[MACE-MPA-0 (machine-learned potential)] Zr₃NbTi₄Si₈ in No. 25: lowest zone-centre optic mode frequency (negative when imaginary) = -52.69 cm⁻¹
[DFT (r2SCAN)] MnCo₂Ge in No. 225: net spin moment = 1.26 μB per atom; vs experimental value: saturation moment per atom = 1.232 μB
[PET-OMat-S (machine-learned potential)] cubic perovskite yttrium orthoaluminate, at 2 GPa: relative enthalpy ΔH vs. the R3̄c polymorph = 103.1 meV atom⁻¹
[DFT-PBEsol] Zn₂SSe in No. 8, +0.5% biaxial strain in the (100) plane: reciprocal of the direction-averaged inverse hole effective mass = 0.287 m₀, E_strain = 0.460 meV atom⁻¹, half-trace of the in-plane stress tensor (compression negative) = 0.712 GPa
[DFT-PBEsol] MgFeO₃ in No. 148 (remark: doubtful: the average over energy may be far from the value at the Fermi level itself, and can even change the other way): electronic density of states near the Fermi level (within about 0.2 eV) = 0.585 states/eV per atom
[rev-vdW-DF2] WMoN₂Br₂ in No. 187: cell volume per atom = 14.9 Å³/atom
[DFT (r2SCAN)] Ni₃Cu₃Sb₂ in No. 115: computed band gap E_g = 0.00 eV
[DFT-PBEsol] RbO₃Br in No. 160, on the lattice of CsO3Br (remark: doubtful): reciprocal of the direction-averaged inverse hole effective mass = 4.663 m₀
[MACE-MPA-0 (machine-learned potential)] Ga₂Al₂AsSb₃ in No. 6: Debye temperature from elastic constants = 261.2 K
[DFT-PBE] α-tungsten trioxide in No. 129: ΔE_f = -2.14 eV per atom; vs experimental value: WO3 (yellow, P21/c): formation enthalpy = -200.8 kcal/mol (298 K)
[DFT-PBE] InGaAlP₃ in No. 8, -1.5% uniaxial strain along [010]: cell parameter a = 13.27 Å, lattice parameter b = 3.931 Å, length of lattice vector c = 5.697 Å, density = 3.767 g/cm³, average nearest-neighbour interatomic distance = 2.407 Å, d_min(P–first shell) = 2.375 Å
[DFT (LDA)] Zr2HfTiO8 in P1, +1% biaxial strain in the (100) plane (remark: doubtful): d_min(Zr–first shell) = 2.039 Å
[DFT (LDA)] LiAuSb in No. 215 (remark: doubtful: it includes the strain energy of another functional's geometry): energy difference ΔE with respect to the F4̄3m ordered configuration = 97.34 meV atom⁻¹
[MACE-MPA-0 (machine-learned potential)] TaWC in No. 12 (remark: without LO-TO splitting): highest Γ-point phonon frequency = 574 cm⁻¹
[PET-OMAD-S+D3(BJ) (machine-learned potential)] Sc₂GaN₃ in No. 15: energy difference ΔE with respect to the Immm ordered configuration = 3.887 meV atom⁻¹
[DFT-PBEsol] L12 CoNi3 in Pm-3m: net spin moment = 0.90 μB per atom; vs experimental value: CoNi3 (alloy, Fm-3m): saturation moment per atom = 0.9625 μB (magnetic induction)
[DFT-PBEsol] Ti₃Nb₂Cr₃N₈ in No. 6, +1.2% biaxial strain in the (010) plane: cell parameter a = 5.279 Å, lattice parameter b = 2.964 Å, length of lattice vector c = 9.801 Å, density = 6.580 g/cm³, average nearest-neighbour interatomic distance = 2.074 Å, d_min(Ti–first shell) = 2.068 Å
[PBE+D3(BJ)] 6H-cadmium iodide in No. 164, +1.5% biaxial strain in the (0001) plane: cell volume per atom = 36.1 Å³/atom; vs experimental value: unstrained CdI2 (P3m1): volume = 35.47 Å³/atom (diffraction)
[hybrid DFT (HSE06)] cubic perovskite PbSnO3 in Pm-3m, at 5 GPa: computed E_g (direct) = 4.159 eV; vs experimental value: PbSnO3 (Fd-3m) at ambient pressure: band gap = 2.8 eV (powder, UV-vis diffuse reflectance)
[DFT (r2SCAN)] MgMn₄S₆ in No. 148: net spin moment = 0.17 μB per atom
[DFT-PBE] HfGeZr2Se8 in P-42m: cell volume per atom = 23.5 Å³/atom
[GFN1-xTB (tight binding)] SnGeSi in No. 156: cell volume per atom = 26.1 Å³/atom
[PET-OMAD-S (machine-learned potential)] YAl3O6 in R3: cell volume per atom = 9.6 Å³/atom
[DFT-PBEsol] MoS2, sheet, -1.6% biaxial strain in its plane: E_strain = 8.654 meV atom⁻¹, mean in-plane stress (σ_xx + σ_yy)/2 (negative in compression) = -2.980 N/m
[MACE-MPA-0 (machine-learned potential)] Li₄TiS₄ in No. 121: cell volume per atom = 21.3 Å³/atom
[DFT (LDA)] HfSiC₂ in No. 160, +3.38% shear strain between [11-20] and [1-100] (remark: without LO-TO splitting): highest Γ-point phonon frequency = 791 cm⁻¹
[DFT-PBEsol] InAlSb₂ in No. 156, -0.75% uniaxial strain along [11-20]: lowest zone-centre optic mode frequency (negative when imaginary) = 35.09 cm⁻¹
[MACE-MPA-0 (machine-learned potential)] TiCuSn in No. 186, +3% shear strain between [1-100] and [11-20]: E_strain = 2.913 meV atom⁻¹, shearing stress = 1.816 GPa
[PBE+D3(BJ)] In2S2Se in P-3m1: cell volume per atom = 27.1 Å³/atom
[DFT-PBEsol] zinc-blende SiGe in No. 216: computed E_g (direct) = 1.578 eV
[DFT-PBE] Mg3ZnSeTe3 in R3m: CBM effective mass = 0.15 m₀
[DFT-PBEsol] CoAgCu4 in R-3m: cell parameter a = 3.686 Å, length of lattice vector c = 22.27 Å, density = 8.001 g/cm³, average nearest-neighbour interatomic distance = 2.374 Å